Computed values

Formula; Space group; System; Method; Remark; Result; experimental value
Zr3Bi2Ga; Cmcm; -; PBEsol; -; enthalpy of formation -0.36 eV/atom; -
hexagonal TiCoSn; P-62m; -; PET-OMat-S (machine-learned potential); -; enthalpy of formation -0.33 eV/atom; -
tetragonal Mg2Pd5P2; P4/mmm; -; HSE06; -; V/N 15.3 A^3/atom; -
CoGe2; Cmce; +2% uniaxial strain along [100]; PBEsol; -; V/N 14.2 A^3/atom; -
tetragonal Li2CuAsS4; I-42m; -; PBEsol; -; effective mass of electrons 0.38 mₑ; -
monoclinic VRe; P2_1/m; strained +3% in shear between [010] and [100]; TPSS; -; "D(E) averaged from about 0.2 eV below to about 0.2 eV above E_F 0.589 states/eV per atom; mean Fermi velocity ⟨v_F⟩ 5.257 10⁵ m/s"; -
orthorhombic TaCoTe5; Cmcm; -; r²SCAN+rVV10; -; V/N 26.0 A^3/atom; -
monoclinic C28H18N2O2; P2_1/c; -; MN15; -; calculated lowest direct band-gap energy E_dir 2.640 eV; C28H18N2O2 (P21/c): optical gap = 1.7 eV (film, UV-vis absorption edge)
Ir3Zn4; R-3m; -; r2SCAN; -; "C33 269.5 GPa; C44 31.54 GPa; Poisson's ratio ν_H in the Hill approximation 0.378; v_L (polycrystal) 4.267 km s⁻¹; polycrystalline shear wave velocity 1.888 km s⁻¹; Debye temperature from elastic constants 258.4 K"; -
Pd3TeS3Se2; P3m1; -; rev-vdW-DF2; -; D(E) averaged from about 0.2 eV below to about 0.2 eV above E_F 0.430 states/eV per atom; -
trigonal zinc oxide (ZnO); P3m1; (0001) biaxial strain, ε = +2.4%; r2SCAN; -; strain component in the direction normal to (0001) -2.423 %; -
rhombohedral TaNb2Mo4; R3m; -; PBEsol; -; enthalpy of formation 0.29 eV/atom; -
Cs2CuAuCl2Br4; I4/mmm; -3% uniaxial strain along [100]; HSE06; doubtful; m_h* (harmonic average over directions) 0.444 mₑ; -
tetragonal MgZn2Te3; I-4m2; -; r2SCAN; doubtful: it includes the strain energy of another functional's geometry; enthalpy of formation -0.71 eV/atom; -
tetragonal La2Ru3CoGa4; P-4m2; -; PBEsol; -; D(E) averaged from about 0.2 eV below to about 0.2 eV above E_F 0.499 states/eV per atom; -
rhombohedral CaAl2As2; R-3m; strained +5.4% in shear between [1-100] and [11-20]; LDA; -; "strain energy E_s 10.39 meV/atom; tangential stress 2.712 GPa"; -